formula, space group, case, method, remark, result, experimental value
SrPt4Sn, "F-43m, #216", -, BEEF-vdW, without LO-TO splitting, highest optical phonon frequency at Γ 194 1/cm, -
TaWB, P4/mbm, -, DFT-PBEsol, -, lowest Γ-point phonon frequency excluding acoustic modes (imaginary reported as negative) 82.50 1/cm, -
PdPtBi2O8, "P2/m, #10", "(100) biaxial strain, ε = -0.5%", DFT-PBEsol, "doubtful: the cells may differ in a second way, such as a distortion that only some of them made, so their differences needn't come from the stated change", mean density of states in a window of roughly ±0.4 eV centred on EF 0.408 states/eV per atom; energy difference ΔE with respect to the unstrained lattice 0.653 meV/atom; mean in-plane normal stress in the tension-positive convention -0.786 GPa, -
CoNi5Si6, "Pmm2, #25", -, DFT (r2SCAN), -, mean density of states in a window of roughly ±0.4 eV centred on EF 0.257 states/eV per atom, -
In4B3P7, "Imm2, #44", 12 GPa, DFT-PBEsol, -, atomic volume 16.5 Å^3/atom, -
La3Ag3Si2Ge, "P-62m, #189", using the Gd3Ag3Si2Ge cell parameters, PET-OMat-S (machine-learned potential), -, bulk modulus K 102 GPa, -
MnFe5Ga4, "P4/mmm, #123", -, PBEsol+SOC, -, total magnetic moment per atom 0.44 μ_B/atom, -
MnPtCoAl, F-43m, -, r2SCAN+rVV10, -, total magnetic moment per atom 1.25 μ_B/atom, -
K4Li2AlGaP4, "I222, #23", -, DFT (LDA), -, mh* (harmonic average over directions) 1.656 m₀, -
CsRbCd2SbAs, "P4mm, #99", -, DFT (r2SCAN), -, computed bandgap energy 0.18 eV, -
W4Se5Te3, "Cm, #8", -, HSE06@PBE, -, computed minimum direct band gap 1.459 eV, -
BeZnSi2P4, C2, -, DFT (r2SCAN), -, a-axis lattice constant 7.409 angstrom; b-axis lattice constant 10.35 angstrom; unit cell dimension c 5.240 angstrom; theoretical density 2.975 g/cc; average nearest-neighbor distance 2.229 angstrom, -
MgInFeCl6, "P312, #149", -, MACE-MPA-0 (machine-learned potential), -, modulus of rigidity (Hill average) 10.38 GPa; polycrystalline Young's modulus (Hill) 21.62 GPa; elastic constant C11 32.98 GPa; elastic constant C12 8.50 GPa; elastic constant C13 -2.41 GPa; elastic constant C33 11.56 GPa, -
Au6Sn5, "C2/c, #15", -, MS-B86bl, -, mean density of states in a window of roughly ±0.4 eV centred on EF 0.362 states/eV per atom, -
FeCo4Ni2, R3m, -1.5% biaxial strain in the (0001) plane, MGGAC, -, total magnetic moment per atom 1.60 μ_B/atom, -
Rb2CdPbTe4, "I-42m, #121", -, DFT (r2SCAN), -, bulk modulus K 17 GPa, -
Sc2PSbO8, "Cmmm, #65", -, SevenNet-0 (machine-learned potential), -, atomic volume 10.9 Å^3/atom, -
PdTeI2, "P21/m, #11", -, r2SCAN+D3(BJ), doubtful: this method may have relaxed the cell to another structure than the given one, distance from palladium to the closest atom in its first coordination shell 2.608 angstrom; maximum distance from Pd to its first-shell neighbors 2.843 angstrom, -
As2TeSeBr2, "Pm, #6", -, DFT-PBEsol, -, computed bandgap energy 0.83 eV, -
Y3O2, "R-3m, #166", -, DFT (LDA), "doubtful: the average over energy may be far from the value at the Fermi level itself, and can even change the other way", mean density of states in a window of roughly ±0.2 eV centred on EF 0.810 states/eV per atom, -
VPt2Se3Te3, "P31m, #157", -, DFT (LDA), -, total magnetic moment per atom 0.14 μ_B/atom, -
La4PdO7, C2/m, -, DFT (r2SCAN), -, atomic volume 15.4 Å^3/atom, volume 15.51 Å³/atom (diffraction)
delafossite AgAlO2, "R-3m, #166", under uniaxial strain of +1.5% in the [11-20] direction, DFT-PBEsol, -, atomic volume 11.1 Å^3/atom, unstrained AgAlO2 (P63/mmc): volume 11.09 Å³/atom (diffraction)
Ir7Sn, "Fm-3m, #225", -, DFT-PBEsol, -, atomic volume 14.6 Å^3/atom, -